Computed values

Ba3Sr3ZrO8 (C2/m) was studied in SOGGA11, where its calculated E_gap equals 3.40 eV.
tetragonal Au₄Cu₅Ni (101) (P4/mmm, No. 123) (d_slab = 11.0 Å) was studied in BEEF-vdW, where its calculated E_gap equals 0.00 eV.
AlIn2GaP3Sb (Pm) was studied in DD-r2SCANH, where its calculated E_gap equals 1.31 eV.
Within HISS+SOC, monoclinic scandium niobate (C2/m, No. 12) is found to have a calculated E_gap of 5.70 eV. When ScNbO4 (monoclinic wolframite-type, P2/c) is measured, the band gap is 4.8 eV (powder, UV-vis diffuse reflectance).